Computed values

According to PET-OMat-S (machine-learned potential), LaSb2FeO6 [R3] (remark: doubtful: it relaxed to a cell whose proportions differ from the given one's by over 8%) has an elastic constant C44 of 12.76 GPa, a Poisson's ratio νH in the Hill approximation of 0.363, a longitudinal acoustic velocity (polycrystalline average) of 4.126 km s⁻¹, a transverse elastic wave velocity in the polycrystal of 1.915 km s⁻¹ and a Debye temperature (elastic) of 246.9 K.
According to MACE-MPA-0 (machine-learned potential), HfMg₂SiO₆ [R3] (lattice fixed to that of Mg₂TiSiO₆) has an elastic constant C44 of 90.79 GPa, a Poisson's ratio νH in the Hill approximation of 0.273, a longitudinal acoustic velocity (polycrystalline average) of 7.350 km s⁻¹, a transverse elastic wave velocity in the polycrystal of 4.109 km s⁻¹ and a Debye temperature (elastic) of 636.5 K.
According to GGA-PBE, fcc Pt has an elastic constant C44 of 61.42 GPa, a Poisson's ratio νH in the Hill approximation of 0.400, a longitudinal acoustic velocity (polycrystalline average) of 3.938 km s⁻¹, a transverse elastic wave velocity in the polycrystal of 1.609 km s⁻¹ and a Debye temperature (elastic) of 217.0 K. As measured, it has a C44 of 76.5 GPa (fcc), a Poisson's ratio of 0.38 (293 K), a longitudinal speed of sound of 3.96 km/s (polycrystal, 293 K), a transverse speed of sound of 1730 m/s (293 K) and a Debye temperature of 230 K (fcc).
According to PET-OMat-S (machine-learned potential), SnSi₄C₅ [I4̄m2] has an elastic constant C44 of 183.0 GPa.
According to SevenNet-0 (machine-learned potential), SnGeC₈ [R3m] has an elastic constant C44 of 95.65 GPa, a Poisson's ratio νH in the Hill approximation of 0.264, a longitudinal acoustic velocity (polycrystalline average) of 8.833 km s⁻¹, a transverse elastic wave velocity in the polycrystal of 4.999 km s⁻¹ and a Debye temperature (elastic) of 825.9 K.
At the r²SCAN level, L12 Al₃Y shows an elastic constant C44 of 70.15 GPa, a Poisson's ratio νH in the Hill approximation of 0.169, a longitudinal acoustic velocity (polycrystalline average) of 6.849 km s⁻¹, a transverse elastic wave velocity in the polycrystal of 4.323 km s⁻¹ and a Debye temperature (elastic) of 529.9 K.
According to PET-MAD-S 1.6 (machine-learned potential), TaTiCN [P4/mmm] has an elastic constant C44 of 135.5 GPa, a Poisson's ratio νH in the Hill approximation of 0.231, a longitudinal acoustic velocity (polycrystalline average) of 6.944 km s⁻¹, a transverse elastic wave velocity in the polycrystal of 4.110 km s⁻¹ and a Debye temperature (elastic) of 621.2 K.
At the SevenNet-0 (machine-learned potential) level, GaY₃N₄ [R3̄m] shows an elastic constant C44 of 67.65 GPa.
According to EAM (force field), CuCo3 [R-3m] has an elastic constant C44 of 51.40 GPa and a Poisson's ratio νH in the Hill approximation of 0.328.
According to rev-vdW-DF2, rhombohedral Sb₂Se₃ has an elastic constant C44 of 26.99 GPa.
At the rev-vdW-DF2 level, β-H₂NiO₂ (initial symmetry P3̄m1) shows an elastic constant C44 of 35.90 GPa, a largest atomic spin magnetic moment of 1.587 μ_B and a Poisson's ratio νH in the Hill approximation of 0.239. As measured, it has an ordered moment of 2 μB (beta, brucite type, powder, for Ni, neutron diffraction).
At the PET-OMat-S (machine-learned potential) level, SrCoCO2 [P4/mmm] shows an elastic constant C44 of 7.07 GPa and a Poisson's ratio νH in the Hill approximation of 0.365.